First-principles data

Compound	Space group	System	Functional	Result	measured
In₂O₃ (indium oxide)	C2/m	(100) slab, film 17.4 angstroms in thickness	DFT (PBEsol)	electron affinity 5.69 eV	In2O3 (Ia-3): electron affinity = 4.5 eV
Na₂PdC₂	P3̄m1	(112̄0) slab, film 6.7 angstroms in thickness	DFT (PBEsol)	electron affinity 3.47 eV	-
ordered Hf₀.₇₅Zr₀.₂₅Se₂	P2/m	two-dimensional (2D) nanosheet, 2-layer stack	PBE+D3(BJ)	electron affinity 5.10 eV	-
BiSbSeTe₂	P1	neutral Sb antisite on the Bi site (next to 4 Se and 2 Te), 30-atom cell, chemical potentials of the pure elements	DFT (PBEsol)	formation energy E_f 0.31 eV	-
Mn₃Sn	P6₃/mmc	(0001) slab, film 6.5 angstroms in thickness	DFT-LDA	density of states within about 0.2 eV of the Fermi energy 0.988 states/eV per atom; spin polarization ratio near the Fermi energy -59.02 %; largest single-site spin moment (m_max) 3.772 μ_B	-
GeBi₂Te₄	R3̄m	-	LDA (VWN)	calculated minimum direct band gap 0.503 eV	band gap = 0.18 eV
AlSb	F-43m	-	PET-OMAD-S (machine-learned potential)	V/N 29.2 Å³/atom	volume = 28.86 Å³/atom (diffraction)
LiAg	P3m1	-	PBE+D3(BJ)	density of states within about 0.4 eV of the Fermi energy 0.329 states/eV per atom	-